LiCu3S2 (space group Ibam)
functional: r²SCAN+rVV10
calculated band gap: 1.1 eV

K5IO6 (space group Cm)
functional: r2SCAN
calculated band gap: 2.5 eV

NaNO (space group C2/m)
functional: HSE06
calculated band gap: 4.1 eV

CsAg2PS4 (space group I222)
functional: HSE06
calculated band gap: 2.5 eV

NiAs-type PtPb
functional: r2SCAN
calculated band gap: 0.0 eV

Cr2PtAu (space group P4/mmm)
functional: PBE
calculated band gap: 0.0 eV

Y3RuI3 (space group P21/m)
functional: r²SCAN+rVV10
calculated band gap: 0.0 eV

AlOCl (space group Pca21)
functional: HSE06
calculated band gap: 5.6 eV

AlICl2 (space group C2/m)
functional: HSE06
calculated band gap: 4.8 eV

Hf2BCl2 (space group P-3m1)
functional: r²SCAN+rVV10
calculated band gap: 0.0 eV

LiY2CuTe4 (space group P3m1)
functional: DD-r²SCANH with spin-orbit coupling
calculated band gap: 1.5 eV

KLiSe (space group P4/nmm)
functional: HSE06
calculated band gap: 3.5 eV

BaYO(BO3) (space group P-6)
functional: DD-r²SCANH with spin-orbit coupling
calculated band gap: 6.9 eV

Mg8Pd (space group I4/mmm)
functional: PBE
calculated band gap: 0.0 eV

LaTiTaO6 (space group P-31c)
functional: HSE06
calculated band gap: 5.3 eV

KAsSe2 (space group Cc)
functional: HSE06
calculated band gap: 2.4 eV

MgTa4H6 (space group P-1)
functional: r2SCAN
calculated band gap: 0.0 eV

4H-SnS2
functional: HSE06
calculated band gap: 1.9 eV
expt.: band gap = 2.22 eV (4-layer polytype, optical absorption)

Cs2MoCl4 (space group P4/mmm)
functional: HSEsol
calculated band gap: 3.1 eV

pyrite-type MgTe2, start: r²SCAN
functional: GW (G0W0 from r²SCAN)
calculated band gap: 2.2 eV

Be3H4F2 (space group P1)
functional: PBE0
calculated band gap: 7.7 eV

CaCu6O8 (space group Fm-3m)
functional: r2SCAN
calculated band gap: 0.0 eV

K2IrTlH6 (space group Fm-3m)
functional: HSE06
calculated band gap: 2.6 eV

Na2MnGeS4 (space group I-4)
functional: HSE06
calculated band gap: 3.2 eV